C5H3O5N3 (Pna21): theory against experiment

Volume: calculated: r2SCAN+rVV10 9.87 Å³/atom | measured: 10.66 Å³/atom (298 K, diffraction)